formula  symmetry  system  theory  remark  result  measured
fct PtCo  -  -  rSCAN  -  mean density of states in a window of roughly ±0.2 eV centred on E$_{F}$ 0.781 states/eV per atom; mean Fermi velocity ⟨v$_{F}$⟩ 4.429 10⁵ m/s; spin polarisation of the electronic states near the Fermi level -65.29 %; largest local magnetic moment (spin contribution) 2.227 Bohr magnetons  ordered moment = 1.7 μB (for Co, on a powder)
CoHf$_{3}$O  Cmcm  -  r2SCAN meta-GGA  -  ρ 13.23 g/cm3; nearest-neighbor distance averaged over all atoms 2.345 Å; lattice parameter along the a axis 3.262 Å; b lattice parameter 10.89 Å; lattice constant c 8.626 Å; ⟨d$_{NN}$⟩ (Co site, 6-fold coordination) 2.578 Å  -
CdSe  R3m  -  r2SCAN meta-GGA  -  isotropic shear modulus μ (Hill approximation) 15.07 GPa; Hill-averaged Young's modulus 41.22 GPa; elastic stiffness c11 73.69 GPa; elastic stiffness c12 44.10 GPa; elastic stiffness c13 37.45 GPa  CdSe (P63mc): shear modulus = 15.3 GPa, Young's modulus = 50 GPa
BiPbAu$_{6}$  Pmm2  -  DFT (PBEsol)  -  lowest zone-center optical phonon frequency (negative if imaginary) 25.17 cm-1  -
Nb$_{2}$TaAs$_{3}$  Immm  pressurized to 3 GPa  DFT (PBEsol)  -  mean density of states in a window of roughly ±0.2 eV centred on E$_{F}$ 0.754 states/eV per atom  -
Ir$_{3}$SnO$_{8}$  Immm  -  HSE06 hybrid DFT  -  V/N 11 Å³ per atom  -
Bi$_{4}$RuBr$_{2}$  I4/m  (110) biaxial strain, ε = +3%  rev-vdW-DF2  doubtful: the cells may differ in a second way, such as a distortion that only some of them made, so their differences needn't come from the stated change  V/N 32 Å³ per atom  -
Pb2Hg6Se4Te3S  Fmm2  on the lattice of Pb2Cd6Se4Te3S  r2SCAN meta-GGA  doubtful  hole eff. mass (directional harmonic avg.) 0.374 m₀  -
NbTi$_{2}$CrN$_{4}$  Cm  120° spiral spin structure  DFT (PBEsol)  -  lattice parameter along the a axis 5.145 Å; b lattice parameter 2.972 Å; lattice constant c 9.969 Å; ρ 6.560 g/cm3; nearest-neighbor distance averaged over all atoms 2.085 Å  -
BiIn$_{2}$Sr$_{2}$  Cmmm  -  LAK  doubtful: it includes the strain energy of another functional's geometry  enthalpy of formation -0.6 eV atom⁻¹  -
Cr$_{3}$Ge  Pm$\bar{3}$n  +1% strain applied along the [111] axis  MACE-MPA-0 (machine-learned potential)  -  strain energy per atom 1.153 meV/atom; uniaxial stress (tension positive) 3.076 GPa  -
ScPt6Cd  P4/mmm  -  r2SCAN+SOC  -  mean density of states in a window of roughly ±0.2 eV centred on E$_{F}$ 0.801 states/eV per atom  -
LaB2C  R-3m  -  DFT (PBEsol)  -  lowest zone-center optical phonon frequency (negative if imaginary) 125.6 cm-1  -
Mo$_{3}$NbSe$_{7}$Te  P3m1  (0001) biaxial strain, ε = +2%  PBEsol+DMFT  -  largest local d moment surviving at long times in the paramagnet 0.254 Bohr magnetons; instantaneous d-shell moment (maximum over sites) 1.780 Bohr magnetons; quasiparticle mass enhancement 1.167  -
Hg$_{2}$Zn$_{2}$SSe$_{3}$  P$\bar{4}$2$_{1}$m  -  HSE06 hybrid DFT  -  ρ 6.573 g/cm3; nearest-neighbor distance averaged over all atoms 2.488 Å; lattice parameter along the a axis 5.841 Å; lattice constant c 11.86 Å; ⟨d$_{NN}$⟩ (Hg site, 4-fold coordination) 2.631 Å  -
Ga$_{5}$N$_{2}$PAs$_{2}$  Imm2  -  PET-MAD-S 1.6 (machine-learned potential)  -  isotropic shear modulus μ (Hill approximation) 57.55 GPa; Hill-averaged Young's modulus 143.8 GPa; Poisson's ratio ν$_{H}$ in the Hill approximation 0.250; empirical Vickers hardness estimate 8.690 GPa; polycrystalline longitudinal sound velocity 5.646 km s⁻¹; v$_{t}$ (polycrystal) 3.261 km s⁻¹  -